Computed values

## InP, niobium substitutional on indium (NbIn)
r²SCAN+rVV10 with HSE06 band edges results
highest stable charge: 2 e
lowest stable charge: 0.00 e

## Nb vacancy on Al-terminated D022 Al3Nb(110), ideal bulk truncation, energetically most favorable termination
r²SCAN results
remark: not checked against measurements; may include the magnetism of the slab's underside; uses lower magnetic states in which it wasn't relaxed
effective formation energy (against the bulk, stoichiometric crystal at 300 °C): 2.39 eV

## Sr4Ti3O10 (space group Cmce)
GGA-PBEsol results
remark: this method missed its lab check
calculated band gap: 1.87 eV
observed: Sr4Ti3O10 (I4/mmm): band gap 3.39 eV (film, 49.3 nm, in the basal plane, ellipsometry and reflectivity)

## amorphous In-Ga-Zn oxide (In:Ga:Zn = 5:1:3), O atom (neighbours Ga at 1.86 Å (which has 4 O), Zn at 1.98 Å (4 O), In at 2.19 Å (6 O), In at 2.21 Å (5 O); 3.99 Å from the defect) at an O vacancy (charge 0; the missing O was bonded to 3 In and 1 Zn; nearest metals In at 1.7 Å, In at 1.9 Å, Zn at 2.2 Å, In at 2.7 Å and In at 3.5 Å)
r²SCAN ΔSCF results
remark: not checked against measurements; a learned potential made the glass
core-level O 1s binding-energy shift (relative to its element's mean in the defect-free film): 0.57 eV

## interstitial Ga atom in phosphosilicate glass with P/Si ratio 1/8, q = +3, average of the lowest-energy sites of the cells
r²SCAN results
remark: the glass is a bond-switching model
Bader charge of Ga: 2.05 e
net spin moment: 0 μB

## gas-phase dissociative ionization e⁻ + AlMe3(NHMe2) → AlMe2(NHMe2)⁺ + CH3 + 2 e⁻
CCSD(T)//ωB97X-D3(BJ) results
remark: not checked against measurements
thermochemical threshold energy at 0 K: 8.42 eV

## Mo((CH3)3CN)2(N(CH3)2)2 adsorbed on Si-terminated Mo5Si3(110)
detailed balance with unit sticking on r²SCAN+rVV10//rev-vdW-DF2 results
remark: the same calculation in rev-vdW-DF2 missed its lab check on binding energies; some starts fell apart, so it may be short-lived
log10 of the desorption rate constant in s⁻¹ (200 °C): -3.8
log10 of the desorption rate constant in s⁻¹ (300 °C): 0.8
log10 of the desorption rate constant in s⁻¹ (400 °C): 4.0

## Σ3(22-1)/(001)[1-10] asymmetric tilt boundary of body-centered cubic niobium
RPBE results
remark: not checked against measurements
work of separation: 3.58 J/m²

## free pair of neutral calcium and xenon atoms, lowest-energy state found, classical scattering from the repulsive branch, as a function of c.m. collision energy
scalar-relativistic CCSD(T) results
remark: not checked against measurements
momentum-transfer cross section (at 100 eV): 5.36 Å²
momentum-transfer cross section (at 300 eV): 3.07 Å²
momentum-transfer cross section (at 1000 eV): 1.49 Å²
momentum-transfer cross section (at 3000 eV): 0.736 Å²

## gaseous Sn(iPr)(NMe2), name: (dimethylamido)(isopropyl)tin
binary-encounter-Bethe (BEB) theory on Hartree-Fock orbitals with an ωB97M-V threshold results
remark: not checked against measurements
peak total electron-impact ionization cross section: 20.4 Å²
electron energy at the peak of the ionization cross section: 69 eV

## surface-bound MoO2(NH)Br on (001)-oriented, Mo/N-terminated beta-phase Mo2N
r²SCAN+rVV10//rev-vdW-DF2 results
remark: the same calculation in rev-vdW-DF2 missed its lab check; the program warned about an electronic state
formation energy (against Mo(s), HBr(g), NH3(g), H2O(g) and H2(g)): -5.02 eV

## Rh interstitial in a-Si3N4, q = 0, average of the lowest-energy sites of the cells
r²SCAN results
remark: a learned potential made the glass; the guest binds to a flaw of the glass in some cells
Bader charge of Rh: -0.14 e
net spin moment: 1 μB

## InGaZnO4 in the amorphous phase, interstitial H (charge 0; as H on metal; nearest metals Zn at 2.0 Å, Ga at 2.3 Å, Ga at 2.5 Å, Zn at 2.6 Å and Zn at 2.7 Å)
HSE06 on r²SCAN geometries results
remark: not checked against measurements; a learned potential made the glass; the structure isn't a minimum in HSE06; this form is never the stable one in HSE06
standard deviation of the whole ESR pattern from In, Ga and H hyperfine splittings: 21.3 mT
standard deviation of the whole ESR pattern from In, Ga and H hyperfine splittings (without the nucleus that adds most): 3.8 mT
participation ratio of the spin (as a share of a cell of about 170 atoms): 0.024

## gas-phase reaction CoCp(CO)2 + H2O → Co(OH)(CO)2 + CpH
ωB97M-V//PBE0-D3(BJ) results
remark: not checked against measurements; unsure, as CCSD(T) disagrees; a ground state's spin is unsure
reaction enthalpy at 298 K: 141.2 kJ/mol
Gibbs energy of reaction at 298 K and 1 bar: 121 kJ/mol
Gibbs energy of reaction at 500 K and 1 bar: 107 kJ/mol
Gibbs energy of reaction at 700 K and 1 bar: 93 kJ/mol

## reaction 4/3 AlH3(N(CH3)3)(g) + IrCl(CO)3(g) → IrAl(s) + 1/3 AlCl3(g) + 4/3 N(CH3)3(g) + 3 CO(g) + 2 H2(g)
RPBE//rev-vdW-DF2 results
remark: this method missed its lab check, putting depositions too far uphill
electronic reaction energy: -1.04 eV
reaction free energy with each gas at 1 bar (200 °C): -3.87 eV
reaction free energy with each gas at 1 bar (300 °C): -4.41 eV
reaction free energy with each gas at 1 bar (400 °C): -4.95 eV

## oxidative addition IrCl(CO)3(g) + H2(g) → IrH2Cl(CO)3(g)
ωB97X-D3(BJ) results
activation entropy at 298 K and 1 bar (from separated reactants, singlet path): -119.8 J/(mol K)
zero-point contribution to the activation enthalpy (from separated reactants, singlet path): 10.6 kJ/mol

## gaseous C2F5COF, name: pentafluoropropionyl fluoride
binary-encounter-Bethe (BEB) theory on Hartree-Fock orbitals with an ωB97M-V threshold results
remark: not checked against measurements
electron energy at the peak of the ionization cross section: 125 eV

## uncovered (110) face of molybdenum, Hf atom (bonded to 4 Br, and to 4 Mo of the surface) of intact adsorbed HfBr4, adsorbed at a surface density of 0.89 × 10¹⁴ per cm²
RPBE ΔSCF on r²SCAN+rVV10 geometries results
remark: not checked against measurements; partly dissociated, with a bond stretched by over 18%; less sure for a transition metal in a compound
core-level Hf 4f7/2 binding-energy shift (relative to Hf bonded to 4 Br in gaseous HfBr4, after adding the adsorbate-free surface's work function): -3.90 eV

## initially unpassivated copper (110) surface with iodine adsorbed to an areal density of 1.4 atoms/nm², reaction I(g) → I(surface), 0.72 nm² supercell
RPBE//r²SCAN+rVV10 results
remark: r2SCAN+rVV10 missed its lab check
mean reaction energy (from zero up to this coverage): -2.37 eV

## gas-phase dissociative ionization e⁻ + Hacac → acac + H⁺ + 2 e⁻, parent molecule: acetylacetone (enol), acac: the neutral radical of the acetylacetonato ligand
ωB97M-V//ωB97X-D3(BJ) results
thermochemical threshold energy at 0 K: 17.49 eV

## reaction HCOOH* → HCO* + OH* on Ru(0001) precovered with 1.3 PhEt per nm², 1.59 nm² cell, PhEt: ethylbenzene
r²SCAN+rVV10//rev-vdW-DF2 results
remark: not checked against measurements; an adsorbed state may be short-lived
reaction energy (each species adsorbed separately): -0.80 eV

## an isolated pair of neutral He and Ag atoms, lowest electronic state found, spin-unrestricted
scalar-relativistic r²SCAN results
expectation value of S² (0.3 Å apart): 0.76
expectation value of S² (0.35 Å apart): 0.76
expectation value of S² (0.4 Å apart): 0.76
expectation value of S² (0.45 Å apart): 0.76
expectation value of S² (0.5 Å apart): 0.76
expectation value of S² (0.6 Å apart): 0.75

## clean (110) facet of W, tris(dimethylamino)silane adsorbed, surface cell area 1.13 nm²
transition-state theory on r²SCAN+rVV10 results
Arrhenius activation energy of molecular desorption (250 °C): 2.23 eV
log10 of the prefactor of molecular desorption in s⁻¹ (250 °C): 21.7
log10 of the rate constant of molecular desorption in s⁻¹ (150 °C): -4.9
log10 of the rate constant of molecular desorption in s⁻¹ (250 °C): 0.2
log10 of the rate constant of molecular desorption in s⁻¹ (350 °C): 3.6
log10 of the rate constant of molecular desorption in s⁻¹ (450 °C): 6.1

## TiCl4/GaN(0001) with OH and H2O on the top-layer Ga atoms in a 3:1 ratio, coverage 0.95 × 10¹⁴ cm⁻², molecular state
r²SCAN+rVV10 results
remark: partly dissociated, with a bond stretched by over 18%; the slab has an unscreened polarization field; the surface is metastable, as it has a lower form; a bond of the surface opens
shortest bond from adsorbate Cl to surface Ga: 2.25 Å
shortest bond from adsorbate Ti to surface O: 1.77 Å
shortest hydrogen bond (O-H···Cl, from the surface's H to the acceptor): 2.03 Å
largest change in Ti-Cl bond length on adsorption: 0.572 Å